tetragonal strontium sulphate (I4_1/amd) (on the lattice of CaSO4) was studied in TPSS, where its theoretical band gap equals 6.98 eV. Within AM05, orthorhombic calcium magnesium dioxide (Pmmn) (+2.4% biaxial strain in the (001) plane) is found to have a theoretical band gap of 3.80 eV. tetragonal Sr4SnTe5 (I4/mmm) (+1.5% uniaxial strain along [001], other dimensions held) was studied in evGW0@PBEsol, where its theoretical band gap equals 1.28 eV. Within DD-PBE0+SOC, orthorhombic Al2Ga3BP6 (Pmm2) is found to have a theoretical band gap of 1.40 eV. CoPSe (P213) (on the lattice of RhPSe) was studied in HSE06, where its theoretical band gap equals 1.61 eV. monoclinic MgBe2Se3 (Cc) was studied in HSE06, where its theoretical band gap equals 3.59 eV. WGe2 (I4/mmm) (+1% biaxial strain in the (001) plane) was studied in HSE06, where its theoretical band gap equals 0.00 eV. Within PBEsol+D3(BJ), chalcopyrite ZnSiAs2 (I-42d) is found to have a theoretical band gap of 1.08 eV. When it is measured, the band gap is 1.7 eV (chalcopyrite, 298 K). trigonal CsRb3K2As2 (P3m1) (at 2 GPa) was studied in HISS, where its theoretical band gap equals 0.92 eV. Within HSE06, cubic zirconium monosilicide (F-43m) is found to have a theoretical band gap of 0.42 eV. As measured, ZrSi (B27, Pnma) has a band gap of 0 eV (metallic, no gap). Within LDA, cubic ordered Sr0.75Ca0.25S (Pm-3m) is found to have a theoretical band gap of 2.26 eV. Within DD-r²SCANH+SOC, 2H-YCuO2 is found to have a theoretical band gap of 4.56 eV. In the lab, YCuO2 (phase not stated) shows an optical gap of 3.5 eV. Within r2SCAN, orthorhombic CaIrRh (Imma) (on the lattice of SrIrRh) is found to have a theoretical band gap of 0.00 eV. trigonal NaYSe2 (P-3m1) (on the lattice of NaInSe2) was studied in HSE06, where its theoretical band gap equals 2.51 eV. orthorhombic AgRhSnS4 (Imma) was studied in PBE0-1/3, where its theoretical band gap equals 2.99 eV. Within HSE06, rhombohedral SnGe6C (R3m) is found to have a theoretical band gap of 0.00 eV. orthorhombic AgSn4 (Ccce) was studied in HSE06, where its theoretical band gap equals 0.00 eV. monoclinic InAl2S3 (C2/m) was studied in HSE06+D3(BJ), where its theoretical band gap equals 2.17 eV. Within PBEsol, orthorhombic BeHgMgSe3 (Imm2) is found to have a theoretical band gap of 0.97 eV. monoclinic bismuth(III) telluride (Cm) was studied in HISS, where its theoretical band gap equals 0.85 eV. In experiments on Bi2Te3 (rhombohedral tetradymite, R-3m), the band gap is 0.15 eV (spectroscopy). Within PBEsol, Sr2ZnSbBi (Pmmn) is found to have a theoretical band gap of 0.00 eV. tetragonal MgCu2B2 (I4/mmm) was studied in HSE06, where its theoretical band gap equals 0.00 eV. TaVCSi (P-3m1) was studied in rSCAN, where its theoretical band gap equals 0.00 eV. hexagonal Ra2SrBr6 (P-62m) (on the lattice of Ba2SrBr6) was studied in PBE0, where its theoretical band gap equals 5.51 eV. chalcopyrite zinc tin nitride (+1% biaxial strain in the (001) plane) was studied in mTASK, where its theoretical band gap equals 0.76 eV. MgCdSSe (P3m1) (at 2 GPa) was studied in HSE06, where its theoretical band gap equals 2.50 eV. Within AM05, orthorhombic CaZnGa2Si (Imm2) is found to have a theoretical band gap of 0.00 eV. Mg2Zn3O5 (Imm2) was studied in HSE06, where its theoretical band gap equals 3.13 eV. In experiments on Zn0.6Mg0.4O (alloy, wurtzite, P63mc), the optical gap is 4.35 eV (film, 298 K, direct-gap plot, excitonic edge, barrier layer, optical transmittance). Within HSE06, monoclinic Sr2Ga2O5 (C2/m) is found to have a theoretical band gap of 4.33 eV. Within r²SCAN50, tetragonal Li2HgSiSe4 (I-42m) is found to have a theoretical band gap of 4.52 eV. monoclinic SrGa4O7 (C2/c) (+0.75% uniaxial strain along [010]) was studied in PBEsol, where its theoretical band gap equals 2.55 eV. tetragonal TiSnS4 (I-4) was studied in PBEsol+DMFT, where its theoretical band gap equals 1.31 eV.